First-principles data

Task: estimate the PET-OMat-S (machine-learned potential) result for L10 FeNi [P4/mmm] ((001) biaxial strain, ε = +1%).
Answer: V/N 11.3 A^3/atom
As measured, unstrained FeNi (P4/mmm) has a volume of 11.49 Å³/atom (diffraction).

Q: What does GGA-PBE give for rhombohedral MoSnLi2O6 [R3] (remark: without LO-TO splitting)?
A: The highest optical phonon frequency at Γ is 800 cm^-1.

Task: estimate the GGA-PBEsol result for rhombohedral ordered InP0.75Sb0.25 [R3m].
Answer: elastic constant C44 23.40 GPa, polycrystalline Poisson's ratio ν (Hill average) 0.317, Vickers hardness (empirical model) 3.650 GPa, longitudinal acoustic velocity (polycrystalline average) 4.217 km/s, polycrystalline transverse sound velocity 2.182 km/s and Debye temperature derived from elastic moduli 240.8 K

Q: What does PBE+D3(BJ) give for monoclinic CdSbS3 [C2/m]?
A: The V/N is 23.5 A^3/atom.

Task: estimate the GGA-PBEsol result for trigonal Ir3Ti3Ge2Si [P3].
Answer: theoretical bandgap 0.00 eV

Q: What does HSE06@PBE give for an ultrathin sheet of ordered Mo0.25W0.75S0.5Se1.5 (under an in-plane biaxial strain of +1%)?
A: The theoretical bandgap is 2.02 eV.

Task: estimate the r²SCAN result for tetragonal W2ZrN3 [I4/mmm] (cell parameters taken from ZrTi2N3).
Answer: mean density of states in a window of roughly ±0.2 eV centred on E_F 0.460 states/eV per atom

Q: What does GGA-PBEsol give for tetragonal In2Sc5N7 [I4/mmm] (at 3 GPa)?
A: The a-axis lattice constant is 3.180 Å, the unit-cell parameter c is 31.72 Å, the ρ_calc is 5.720 g/cm3, the average nearest-neighbor distance is 2.222 Å, the shortest In–neighbor distance in the first coordination shell is 2.248 Å and the maximum first-shell bond length around indium is 2.332 Å.

Task: estimate the DFT-LDA result for SnReSe4 [P3m1] (at 0.5 GPa).
Answer: mean density of states in a window of roughly ±0.2 eV centred on E_F 0.554 states/eV per atom, DOS spin polarization near E_F 42.03 % and maximum local spin moment 0.705 Bohr magnetons

Q: What does GGA-PBEsol give for 24R-SiC [R3m] (+0.5% biaxial strain in the (0001) plane)?
A: The harmonic average of the effective mass of holes over crystal directions is 0.615 m₀, the energy relative to the unstrained structure is 0.926 meV per atom and the mean in-plane stress σ_∥ (positive = tensile) is 2.915 GPa.
When unstrained SiC (alpha, wurtzite, P63mc) is measured, the hole mass is 1 m_e (300 K).

Task: estimate the GGA-PBE result for trigonal Al2GaYN4 [P3m1] (cell parameters taken from InGaAl2N4).
Answer: electron effective mass 0.27 m₀

Task: estimate the revTPSS result for an ultrathin sheet of YSnSbTe4 (cell parameters taken from SnBiSbTe4) (remark: doubtful).
Answer: IP 5.96 eV

Q: What does HSE03 give for tetragonal Sn2MnBa [I4/mmm]?
A: The net spin moment is 0.06 μB/atom.

Task: estimate the SCAN result for wurtzite GaP [P63mc].
Answer: V/N 20.2 A^3/atom
In the lab, GaP (F-43m) shows a volume of 20.24 Å³/atom (diffraction).

Q: What does GGA-PBEsol give for orthorhombic Nb2TiHf2N5 [Immm] ((010) biaxial strain, ε = +2.25%)?
A: The V/N is 11.0 A^3/atom.

Task: estimate the GGA-PBEsol result for monoclinic Sn2Au3Ni3 [Pm].
Answer: V/N 15.4 A^3/atom

Task: estimate the GGA-PBEsol result for c-boron monophosphide.
Answer: low-frequency dielectric constant 9.4
In the lab, it shows a static permittivity of 11 (zincblende, 300 K).

Task: estimate the GGA-PBEsol result for wurtzite zinc monosulfide [P6_3mc] ((10-10) biaxial strain, ε = +0.75%) (remark: without LO-TO splitting).
Answer: highest optical phonon frequency at Γ 331 cm^-1
Experiment gives unstrained ZnS (F-43m) a highest zone-centre phonon of 278 cm⁻¹ (at 16 K, by Raman scattering).

Task: estimate the r2SCAN+rVV10 result for monoclinic Pt2TaTe6 [C2/m].
Answer: mean density of states in a window of roughly ±0.2 eV centred on E_F 0.449 states/eV per atom

Task: estimate the PBE+D3(BJ) result for trigonal BiAuNF [P3m1].
Answer: mean density of states in a window of roughly ±0.2 eV centred on E_F 0.426 states/eV per atom and average Fermi velocity 5.790 10⁵ m/s

Q: What does rSCAN give for Cu2ZnSiSe4 [I-42m] (remark: doubtful: it includes the strain energy of another functional's geometry)?
A: The E_f is -0.47 eV atom⁻¹.

Task: estimate the GGA-PBE result for hexagonal SnIn3Pd8 [P-6m2] (at 4 GPa).
Answer: mean density of states in a window of roughly ±0.4 eV centred on E_F 0.387 states/eV per atom

Q: What does GGA-PBEsol give for cubic AlInPd [F-43m]?
A: The mean density of states in a window of roughly ±0.2 eV centred on E_F is 0.374 states/eV per atom and the average Fermi velocity is 11.47 10⁵ m/s.

Task: estimate the GGA-PBE result for PdCuSn8 [C222].
Answer: mean density of states in a window of roughly ±0.2 eV centred on E_F 0.398 states/eV per atom